Simulation summary

With SevenNet-0 (machine-learned potential), we obtain for AlInN2 (C2/m) a formation energy of -0.31 eV per atom. With SevenNet-0+D3(BJ) (machine-learned potential), we obtain for KLiNb2O6 (No. 146) a formation energy of -2.48 eV per atom. With PET-MAD-S 1.6 (machine-learned potential), we obtain for Hg6STe5 (No. 115) a formation energy of -0.20 eV per atom. Calculations on HfMn5O6 (P-6) with PBE (remark: not the ground state; doubtful: it includes the strain energy of another functional's geometry) yield a formation energy of -1.57 eV per atom. With PBE+D3(BJ), we obtain for Al3B5N8 (No. 156) a formation energy of -0.53 eV per atom. Calculations on Zr2Ta3N5 (I4/mmm) with PBEsol yield a formation energy of -1.42 eV per atom. Calculations on Mo3Ni2C (P4132) with PBE yield a formation energy of -0.09 eV per atom. Calculations on double perovskite NiO6Sr2W (No. 87) with PBE yield a formation energy of -2.32 eV per atom. Calculations on ordered W0.5Mo0.5S3 (No. 4) with r2SCAN (remark: doubtful: it includes the strain energy of another functional's geometry) yield a formation energy of -0.43 eV per atom. With PET-OMat-S (machine-learned potential), we obtain for Co3NiV8 (No. 221) a formation energy of 0.37 eV per atom. Calculations on As2GaIn4Sb3 (No. 160) with PBE (remark: doubtful: it includes the strain energy of another functional's geometry) yield a formation energy of -0.14 eV per atom. With PBE, we obtain for CuNi3 (No. 139) a formation energy of 0.03 eV per atom. Calculations on MoSi4Ti (No. 38) with PET-MAD-S 1.6 (machine-learned potential) yield a formation energy of -0.35 eV per atom. With SevenNet-l3i5 (machine-learned potential), we obtain for CoFe6Pt (No. 123) a formation energy of -0.17 eV per atom. Calculations on Ge2Te5V2 (No. 164) with PET-OMat-S (machine-learned potential) (remark: doubtful: it includes the strain energy of another functional's geometry) yield a formation energy of -0.11 eV per atom. With PBE, we obtain for ordered NiGe0.25Si0.75 (No. 6) a formation energy of -0.42 eV per atom. Calculations on TaW5 (No. 65) with PBEsol yield a formation energy of -0.04 eV per atom. Calculations on B2 ZnPd (Pm-3m) with PBE yield a formation energy of -0.54 eV per atom. With PBEsol, we obtain for CoGeNa2O4 (No. 164) a formation energy of -1.09 eV per atom. Calculations on ordered Mg0.2Zn0.8S (No. 119) with PET-MAD-S 1.6 (machine-learned potential) yield a formation energy of -1.15 eV per atom. In experiments on MgTiO3 (R-3), the formation enthalpy is -1570 kJ/mol (298 K, Kubaschewski's thermochemical tables). Calculations on MgTiO3 (I4/mcm) with r2SCAN (remark: doubtful: it includes the strain energy of another functional's geometry) yield a formation energy of -3.01 eV per atom. With LDA, we obtain for K2NbO6Ta (No. 225) (remark: doubtful: it includes the strain energy of another functional's geometry) a formation energy of -2.94 eV per atom. With rev-vdW-DF2, we obtain for BaO2Sn (No. 129) a formation energy of -1.89 eV per atom. With PET-OMat-S (machine-learned potential), we obtain for GePb5Si2 (No. 8) a formation energy of 0.38 eV per atom.